First-principles data

Compound & Symmetry & System & Functional & Remark & Result & experiment \\
\hline
tetragonal In2GaBSb4 & No. 121 & - & PET-OMAD-S (machine-learned potential) & - & second-order elastic constant C44 34.83 GPa; Poisson's ratio (Hill) 0.295; hardness (Vickers, empirical estimate) 3.853 GPa; longitudinal wave velocity of the polycrystalline aggregate 3.864 km s⁻¹; transverse elastic wave velocity in the polycrystal 2.085 km s⁻¹; elastic-constant Debye temperature TD 227.7 K & - \\
YNbO4 & I41/amd & - & MACE-MPA-0 (machine-learned potential) & without LO-TO splitting & top zone-centre optical mode 873 cm^-1 & YNbO4 (M fergusonite (monoclinic), C2/c): highest zone-centre phonon = 815 cm⁻¹ (powder, Raman-active modes only, Raman spectroscopy) \\
monoclinic Co2Nb3Ge4 & No. 12 & - & hybrid DFT (HSE06) & doubtful & ΔEf -0.22 eV/atom & - \\
orthorhombic Lu4CS3 & No. 65 & - & v2-sregTM & - & calculated VBM–CBM gap 0.00 eV & - \\
orthorhombic Pt2Al & No. 62 & biaxially strained by +1.5% in the (100) plane & hybrid DFT (HSE06) & - & density of electronic states g(E) within roughly 0.4 eV on either side of the Fermi level 0.268 states/eV per atom & - \\
cubic K2CaPbI6 & No. 225 & using the K2CaPbBr6 cell parameters & PBEsol+D3(BJ) & - & conduction-band effective mass 0.28 mₑ & - \\
orthorhombic GeSiCSn & No. 25 & - & PET-OMat-S (machine-learned potential) & - & ΔEf 0.47 eV/atom & - \\
hexagonal Co7Pd & No. 187 & - & MACE-MPA-0 (machine-learned potential) & - & second-order elastic constant C44 70.52 GPa; Poisson's ratio (Hill) 0.302; longitudinal wave velocity of the polycrystalline aggregate 5.745 km s⁻¹; transverse elastic wave velocity in the polycrystal 3.061 km s⁻¹; elastic-constant Debye temperature TD 450.5 K & - \\
tetragonal ordered W0.5Mo0.5Co & No. 123 & - & SevenNet-l3i5 (machine-learned potential) & - & bulk modulus K 286 GPa & - \\
vanadium(IV) oxide(R) & - & ε_[110] = -2.4%, uniaxial & OFR2 & - & density of electronic states g(E) within roughly 0.2 eV on either side of the Fermi level 0.485 states/eV per atom; spin polarization around the Fermi energy 99.96 %; maximum local spin moment 1.092 μB & - \\
orthorhombic WAu3 & No. 59 & +1.5% uniaxial deformation along [010], cell otherwise fixed & OFR2 & - & density of electronic states g(E) within roughly 0.2 eV on either side of the Fermi level 1.080 states/eV per atom; E_strain 2.647 meV/atom; uniaxial normal stress (compression negative) 3.432 GPa & - \\
orthorhombic TiTaCo4Ir2 & No. 25 & - & BEEF-vdW & doubtful & ΔEf -0.36 eV/atom & - \\
orthorhombic ordered In0.75Ga0.25P & No. 38 & (001)-plane biaxial strain: +2.25%, cell clamped out of plane & DFT-PBEsol & - & E_strain 10.97 meV/atom; average in-plane stress (σxx + σyy)/2 (tensile > 0) 3.152 GPa & - \\
D022 TaPd3 & No. 139 & P = 5 GPa & DFT (LDA) & - & calculated VBM–CBM gap 0.00 eV & - \\
Fe3Co3Pt2 & Fmmm & - & hybrid DFT (HSE06) & doubtful: it includes the strain energy of another functional's geometry & ΔEf -0.34 eV/atom & - \\
tetragonal Fe4IrPdGe2 & No. 115 & - & OFR2 & doubtful: it includes the strain energy of another functional's geometry & ΔEf -0.09 eV/atom & - \\
rhombohedral Ba2CaB2O6 & No. 166 & - & MACE-MPA-0+D3(BJ) (machine-learned potential) & - & volume 14.1 Å^3/atom & Ba2CaB2O6 (C2/m): volume = 13.76 Å³/atom (diffraction) \\
orthorhombic LaGd5IrSe2 & No. 38 & - & MACE-MPA-0 (machine-learned potential) & - & VRH shear modulus G 20.68 GPa; polycrystalline Young's modulus (Hill) 55.70 GPa; Poisson's ratio (Hill) 0.347; longitudinal wave velocity of the polycrystalline aggregate 3.144 km s⁻¹; transverse elastic wave velocity in the polycrystal 1.523 km s⁻¹; elastic-constant Debye temperature TD 171.1 K & - \\
BeHgZn2S3Se & Cm & - & DFT-PBEsol & - & reciprocal of the direction-averaged inverse hole effective mass 0.359 mₑ; VRH shear modulus G 27.46 GPa; polycrystalline Young's modulus (Hill) 72.84 GPa; Poisson's ratio (Hill) 0.326; longitudinal wave velocity of the polycrystalline aggregate 4.465 km s⁻¹ & - \\
monoclinic ZrTa3C4 & No. 12 & - & DFT (r2SCAN) & - & volume 11.6 Å^3/atom & - \\
tetragonal Na2SnBrI3 & No. 107 & - & DFT (r2SCAN) & - & volume 43.5 Å^3/atom & - \\
stannite CZGeSe & No. 121 & ε_[110] = +3%, uniaxial & hybrid DFT (HSE06) & - & calculated VBM–CBM gap 0.76 eV & unstrained Cu2ZnGeSe4 (phase not stated): band gap = 1.6 eV (direct) \\
SiP2O6F2 & P-3 & -0.75% biaxial strain in the (0001) plane & r2SCAN+D3(BJ) & - & volume 11.1 Å^3/atom & - \\
monoclinic SnSTe & No. 6 & ordered, space group Pm, 63% unlike pairs & rev-vdW-DF2 & doubtful: a label or description may not fit the structure that was computed & density of electronic states g(E) within roughly 0.4 eV on either side of the Fermi level 0.319 states/eV per atom; ΔE vs. Aem2 order -48.70 meV/atom & - \\
orthorhombic Ag4Pt3 & No. 44 & - & PET-OMat-S (machine-learned potential) & - & ΔEf 0.01 eV/atom & - \\
hexagonal Ni3GeSe2 & No. 194 & - & rev-vdW-DF2 & - & density of electronic states g(E) within roughly 0.4 eV on either side of the Fermi level 0.724 states/eV per atom & - \\
tetragonal Nb7Si & No. 139 & - & MS2 & - & reflectivity R(λ = 589 nm) 61.59 %; refractive index n (λ = 589 nm) 2.748; extinction coefficient κ (λ = 589 nm) 3.817; refractive index n (λ = 193 nm) 1.044; extinction coefficient κ (λ = 193 nm) 2.823 & - \\
hexagonal TiPt2CoGe2 & No. 187 & P = 3 GPa & DFT (r2SCAN) & - & total magnetic moment per atom 0.36 μB/atom & - \\
tetragonal Hf4FeGa & No. 124 & - & DFT (LDA) & - & density of electronic states g(E) within roughly 0.4 eV on either side of the Fermi level 1.102 states/eV per atom & - \\
CaTl2Bi2 & Cmcm & - & DFT-PBEsol & - & bulk modulus K 36 GPa & - \\
cubic Ca2NdRuO6 & No. 225 & - & DFT-PBEsol & doubtful & total magnetic moment per atom 0.03 μB/atom & - \\
half-Heusler YNiBi & No. 216 & biaxially strained by -1% in the (001) plane & DFT-PBEsol & - & calculated min. direct gap 0.849 eV & - \\